Simulation summary

fluorite-type HgF2 was studied in PBEsol, where its volume per atom equals 14.2 Å³/atom. When HgF2 (Fm-3m) is measured, the volume is 14.17 Å³/atom (diffraction). Within PBEsol, hexagonal Nb4GePN2 (space group P-6m2, hexagonal) is found to have a volume per atom of 13.5 Å³/atom. hexagonal Ta2InC (space group P63/mmc, hexagonal) was studied in HSE06, where its volume per atom equals 15.4 Å³/atom. orthorhombic Zr2NiP (space group Amm2, orthorhombic) was studied in r2SCAN, where its volume per atom equals 16.7 Å³/atom. orthorhombic Mg2BiAsO6 (space group Cmcm, orthorhombic) was studied in SevenNet-l3i5 (machine-learned potential), where its volume per atom equals 13.7 Å³/atom. Within BEEF-vdW, trigonal InGaSTe (space group P-3m1, trigonal) (-1% biaxial strain in the (0001) plane) is found to have a volume per atom of 30.4 Å³/atom. Within rVV10, tetragonal In2CdF4 (space group I4/mmm, tetragonal) is found to have a volume per atom of 17.5 Å³/atom. Within SevenNet-0 (machine-learned potential), tetragonal HfSnO4 (space group I-4m2, tetragonal) is found to have a volume per atom of 14.3 Å³/atom. pyrite-type SiN2 (+1.2% biaxial strain in the (001) plane) was studied in PBEsol, where its volume per atom equals 7.4 Å³/atom. Within PET-OMat-S (machine-learned potential), rhombohedral Ag3TaS3Se (space group R3m, rhombohedral) is found to have a volume per atom of 29.1 Å³/atom. IrRuO4 (space group P-421m) (2 + 2 superlattice) was studied in LDA, where its volume per atom equals 10.2 Å³/atom. Within PBEsol, Nb2Mn3Si (space group R-3m) is found to have a volume per atom of 13.0 Å³/atom. Within PBEsol, SrCaTi2N4 (space group P4mm) is found to have a volume per atom of 13.7 Å³/atom. trigonal Ge2Si (space group P3m1, trigonal) (-1.5% biaxial strain in the (0001) plane) was studied in Tersoff (force field), where its volume per atom equals 21.2 Å³/atom. BeHg4Se5 (space group I-4) was studied in MS1, where its volume per atom equals 26.4 Å³/atom. Within optPBE-vdW, cubic MgTiCu4 (space group F-43m, cubic) is found to have a volume per atom of 14.1 Å³/atom. HP3-SiS2 (-0.8% biaxial strain in the (001) plane) was studied in MS-PBEl, where its volume per atom equals 23.3 Å³/atom. Measurements on unstrained SiS2 (I-42d) find a volume of 21.34 Å³/atom (diffraction). tetragonal MgZnO2 (space group P-4m2, tetragonal) (-1% uniaxial strain along [001]) was studied in rigid-ion Morse (force field), where its volume per atom equals 11.9 Å³/atom. trigonal Mn2NiPt9 (space group P-3m1, trigonal) (+0.8% biaxial strain in the (0001) plane) was studied in r2SCAN, where its volume per atom equals 14.9 Å³/atom. orthorhombic Fe3AlGe2 (space group Cmmm, orthorhombic) was studied in r2SCAN, where its volume per atom equals 14.6 Å³/atom. CoPt3 (space group Pm-3m) was studied in PET-OMat-S (machine-learned potential), where its volume per atom equals 14.6 Å³/atom. In experiments on CoPt3 (Pm-3m), the volume is 14.06 Å³/atom (diffraction). Pd3Cu2Ge (space group Cmmm) was studied in PET-MAD-S 1.6 (machine-learned potential), where its volume per atom equals 13.7 Å³/atom. Within rVV10, triclinic Sn2S3Se (space group P-1, triclinic) (+1.6% biaxial strain in the (100) plane) is found to have a volume per atom of 25.4 Å³/atom. Within HISS, cubic ScZrRhCu (space group F-43m, cubic) (+1.5% biaxial strain in the (001) plane) is found to have a volume per atom of 17.5 Å³/atom.